First-principles data

Within HSE06, CuMn2O4 [Fd-3m] (spins up-up-down-down) is found to have a net spin moment of 0.0 μB per atom.
Fe3IrSi4 [R3] was studied in PET-OMat-S (machine-learned potential), where its ΔEf equals -0.5 eV per atom.
Within SevenNet-0 (machine-learned potential), As4 B1 In4 P1 [Imm2, #44] is found to have a bulk modulus B0 of 52 GPa.
Fe₅Co₂Sn intermetallic [I4/mmm, #139] was studied in MACE-MPA-0 (machine-learned potential) (remark: doubtful: it relaxed to a cell whose proportions differ from the given one's by over 8%), where its bulk modulus B0 equals 147 GPa.
Within r2SCAN, Zr₅Cu₃ intermetallic [P4/mmm, #123] (+1.5% isotropic strain within the (001) plane) is found to have a N(E) within ~0.2 eV of EF of 0.867 states/eV per atom, an elastic strain energy of 3.426 meV atom⁻¹ and a mean in-plane normal stress in the tension-positive convention of 1.881 GPa.
TiMo₅Ir₂ intermetallic [P4̄m2, #115] (uniaxial strain ε = +1.5% along [100]) was studied in r2SCAN, where its N(E) within ~0.2 eV of EF equals 0.942 states/eV per atom, its elastic strain energy equals 4.398 meV atom⁻¹ and its applied uniaxial stress (σ > 0 for tension) equals 6.330 GPa.
Within PBEsol, V₃Mo₂ intermetallic [R3̄m, #166] (uniaxial strain ε = +1.5% along [112̄0]) is found to have a mean atomic volume of 14 Å^3/atom.
Measurements on C10H4F2O2S (Pnma) at ambient pressure find a volume of 11.22 Å³/atom (120 K, diffraction). Within PET-OMAD-S+D3(BJ) (machine-learned potential), C₁₀H₄F₂O₂S [Pnma, #62] (at 6 gigapascals) is found to have a mean atomic volume of 9 Å^3/atom.
α-O [C2/m] was studied in r²SCAN+D3(BJ), where its maximum spin magnetic moment on a single atom equals 0.659 μ_B.
Within SevenNet-l3i5 (machine-learned potential), CaGa₂Sb (calcium gallium antimonide) [P4/mmm, #123] is found to have a shear modulus (VRH average) of 12.27 GPa, a modulus of elasticity (Hill average) of 33.62 GPa, a second-order elastic constant C11 of 61.40 GPa, a second-order elastic constant C12 of 40.36 GPa, a second-order elastic constant C13 of 35.48 GPa and a second-order elastic constant C33 of 48.31 GPa.
Ru₄CoAu₄ intermetallic [I4/mmm, #139] (-3.6% biaxial strain in (100), no Poisson relaxation) was studied in HSE06, where its theoretical energy band gap equals 0.0 eV.
Sn2PSe2 [R-3m] (-0.8% uniaxial strain along [11-20]) was studied in r²SCAN+D3(BJ), where its mean atomic volume equals 24 Å^3/atom.